GGA-PBE run on LaTaO₄ in I4₁/a finished: atomic volume = 14.4 A^3/atom; vs experiment: LaTaO4 (Cmc21): volume = 13.72 Å³/atom (diffraction)
r²SCAN run on Pd6CuAl in P4/mmm finished: calculated band gap = 0.00 eV
HSE run on Pb₂Cl₃F in P2/c finished: calculated band gap = 4.46 eV
r²SCAN+rVV10 run on CsAg3TiS4 in P-43m finished: enthalpy of formation = -0.83 eV/atom